Al₂InN₃ (P3m1, trigonal), -4.5% biaxial strain in the (0001) plane / DFT (PBEsol) / strain along the (0001) plane normal: 2.114 %
AlGaIn₂N₄ (Pm, monoclinic) / GW (G₀W₀@PBE) / theoretical energy gap: 1.4 eV
In₂PSb (P-4m2, tetragonal) / PBE+D3(BJ) / formation energy from the elements: -0.1 eV atom⁻¹
IrLi₂O₆Re (R3, rhombohedral) / DFT-LDA (remark: doubtful: it includes the strain energy of another functional's geometry) / formation energy from the elements: -1.9 eV atom⁻¹
GeO₆Sr₂Zr (Amm2, orthorhombic) / optB86b-vdW (remark: doubtful: it includes the strain energy of another functional's geometry) / formation energy from the elements: -3.0 eV atom⁻¹
AlInN₂ (P4/mmm, tetragonal) / PET-OMat-S (machine-learned potential) / formation energy from the elements: -0.2 eV atom⁻¹
O₂PbSn, two-dimensional structure, +1.5% uniaxial strain along a shortest lattice vector, other dimensions held / DFT-LDA (remark: doubtful) / ionization energy: 5.7 eV
zinc-blende GaSb (F-43m) / DFT (PBE) / crystallographic density D_x: 5.296 g/cm3 / nearest-neighbor distance averaged over all atoms: 2.692 Å / unit-cell edge length a: 6.216 Å / mean bond length between the Sb site and its 4 nearest neighbours: 2.692 Å; vs experimental value: density 5.619 g/cm³ (sphalerite), a = 6.095 Å (sphalerite, 298 K)
HgRu₂Si (P4/mmm, tetragonal) / PET-MAD-S 1.6 (machine-learned potential) / average volume per atom: 15 Å³/atom
WZ AsGa, -0.75% uniaxial strain along [11-20] / PET-MAD-S 1.6 (machine-learned potential) / average volume per atom: 23 Å³/atom; vs experimental value: unstrained AsGa (F-43m): volume 22.59 Å³/atom (diffraction)
stannite Cu₂S₄SnZn, +0.75% shear strain between [110] and [001] / DFT (PBEsol) / theoretical energy gap: 0.0 eV
CuO₅Se₂ (C2/c, monoclinic) / LDA+U (remark: not the ground state) / magnetic moment per atom: 0.0 Bohr magnetons per atom
C₂NbTa (R-3m, rhombohedral), -1.5% biaxial strain in the (0001) plane / DFT (PBE) / unit-cell edge length a: 3.120 Å / cell parameter along the c axis: 15.70 Å / crystallographic density D_x: 11.21 g/cm3 / nearest-neighbor distance averaged over all atoms: 2.221 Å / minimum first-shell coordination distance d_min of Ta: 2.215 Å / longest Ta bond length in the first coordination shell: 2.215 Å
Co₂Rh₃Ru (C2/m, monoclinic), -1.2% biaxial strain in the (001) plane / DFT (PBEsol) / average volume per atom: 12 Å³/atom
MgO₃Sn (Pnma, orthorhombic) / PET-OMat-S (machine-learned potential) / average volume per atom: 11 Å³/atom
Pt (Fm-3m) / WC / electronic DOS in a window of about ±0.2 eV centered on the Fermi energy: 1.818 states/eV per atom / ⟨v_F⟩: 4.238 10⁵ m/s / G_H: 64.60 GPa / VRH Young's modulus: 180.1 GPa / elastic tensor component C11: 348.9 GPa / elastic tensor component C12: 249.2 GPa; vs experimental value: shear modulus 61 GPa (fcc), Young's modulus 171 GPa (fcc, 293 K, static), C11 347 GPa (fcc), C12 250.7 GPa (cubic, single crystal)
KLiO₆Ta₂ (Pmm2, orthorhombic) / MACE-MPA-0 (machine-learned potential) / average volume per atom: 13 Å³/atom
Ge2O3H2 (R-3) / r2SCAN+D3(BJ) / hole effective mass (harmonic mean over directions): 2.458 m₀
C₄GeSi₅ (R3m, rhombohedral), at 4 GPa / DFT (PBEsol) (remark: doubtful: the cell's symmetry or starting geometry may have kept it from a lower structure) / unit-cell edge length a: 3.019 Å / cell parameter along the c axis: 45.68 Å / crystallographic density D_x: 3.607 g/cm3 / nearest-neighbor distance averaged over all atoms: 1.921 Å / minimum first-shell coordination distance d_min of Si: 1.855 Å / longest Si bond length in the first coordination shell: 1.885 Å
Pd / DFT (PBEsol) / elastic tensor component C44: 86.09 GPa; vs experimental value: C44 71.6 GPa (fcc)
GeSi5N8 (Pm), -4.5% biaxial strain in the (001) plane / GFN1-xTB (tight binding) / theoretical energy gap: 3.9 eV
GeNiPdSi (Pm, monoclinic) / PET-OMat-S (machine-learned potential) / bulk modulus: 136 GPa
Lu2GaScS6 (P-6m2) / MACE-MPA-0 (machine-learned potential) / G_H: 22.64 GPa / VRH Young's modulus: 61.85 GPa / elastic tensor component C11: 102.2 GPa / elastic tensor component C12: 71.33 GPa / elastic tensor component C13: 60.03 GPa / elastic tensor component C33: 106.1 GPa
Al₇As₈Ga (C2/m, monoclinic) / GFN1-xTB (tight binding) (remark: doubtful: it relaxed to a cell whose proportions differ from the given one's by over 8%) / average volume per atom: 17 Å³/atom
TaVO5 (Pm) / DFT (PBE) / hole effective mass (harmonic mean over directions): 1.986 m₀
CdMnO₆Ti₂ (R3, rhombohedral) / SevenNet-0 (machine-learned potential) (remark: without LO-TO splitting) / top zone-centre optical mode: 645 cm-1
SnSi4Ge5 (Cm) / DFT (PBEsol) (remark: doubtful: the gap is so narrow that the bands may be inverted) / hole effective mass (harmonic mean over directions): 0.117 m₀
LaScAl2O6 (Imm2), +0.5% uniaxial strain along [001] / DFT (PBE) / theoretical energy gap: 3.7 eV
Co₂PtSi₆ (P-3m1, trigonal) / r2SCAN meta-GGA / average volume per atom: 14 Å³/atom
Co2Ag2AlAs (P3m1) / DFT (PBE) (remark: doubtful) / magnetic moment per atom: 0.1 Bohr magnetons per atom
LiNaO₆Ta₂ (R32, rhombohedral) / DFT (PBEsol) / average volume per atom: 11 Å³/atom
O₃SrTi (Imma, orthorhombic), -0.5% uniaxial strain along [100] / DFT (PBEsol) / strain energy per atom: 0.324 meV atom⁻¹ / uniaxial stress (tension positive): -1.397 GPa